Calculated properties

Sr2Li2AsPO8 in Amm2 by MACE-MPA-0 (machine-learned potential) => formation energy -2.49 eV per atom
Ti5Al2 in C2/m by optB88-vdW (remark: doubtful: it includes the strain energy of another functional's geometry) => formation energy -0.27 eV per atom
CaMgPt2Al in I-4m2 by PET-OMAD-S (machine-learned potential) => formation energy -0.85 eV per atom
Ti2Hf3CN4 in P-6m2 by DFT-LDA (remark: doubtful: it includes the strain energy of another functional's geometry) => formation energy -1.65 eV per atom
W3Cu in Immm by GGA-PBEsol => formation energy 0.34 eV per atom
Rb3ScCl6 in R-3 by GGA-PBEsol => formation energy -2.13 eV per atom
NiAlO3 in R-3 by GGA-PBEsol => formation energy -1.86 eV per atom
In3GaSe4I4 in P1 by rVV10 => formation energy -0.65 eV per atom
TaSnSe2 in P-6m2 by PET-MAD-S 1.6 (machine-learned potential) => formation energy -0.68 eV per atom
HfTa3Cr8 in P-4m2 by GGA-PBEsol => formation energy -0.12 eV per atom
NaLiSn2F6 in R3 by r2SCAN meta-GGA (remark: doubtful) => formation energy -2.65 eV per atom
LaAuSn in P63/mmc by GGA-PBEsol => formation energy -0.86 eV per atom
Ca4NBiTe in Cmcm by SOGGA11 (remark: doubtful: it includes the strain energy of another functional's geometry) => formation energy -1.16 eV per atom
TaAl2 in Cmmm by LAK (remark: doubtful: it includes the strain energy of another functional's geometry) => formation energy -0.27 eV per atom
ordered Ti0.75Zr0.25 in P-6m2 by HSE06 hybrid DFT => formation energy 0.07 eV per atom
Ti2WIn in P4/mmm by PET-OMat-S (machine-learned potential) => formation energy -0.18 eV per atom
Zr3SiS in Cmcm by r2SCAN meta-GGA => formation energy -1.20 eV per atom
Y3AsS2 in P-3m1 by rev-vdW-DF2 => formation energy -2.06 eV per atom
Cs2K2Cd2Te3Se in C2 by PET-OMAD-S (machine-learned potential) => formation energy -0.72 eV per atom
Mg3Hf4Zr2N3 in P-1 by HSE06 hybrid DFT => formation energy -0.91 eV per atom
ZrTiSnS6 in Cm by HSE06+D3(BJ) => formation energy -1.31 eV per atom
Ti2Ag in I4/mmm by RPA@r²SCAN => formation energy -0.06 eV per atom [observed: formation enthalpy = -6.901 kJ/mol (powder, direct synthesis calorimetry)]
Cs2RbI3 in P-3m1 by AM05 (remark: doubtful: it includes the strain energy of another functional's geometry) => formation energy -1.60 eV per atom
Sc3O4Br in P4/mmm by GGA-PBEsol => formation energy -3.16 eV per atom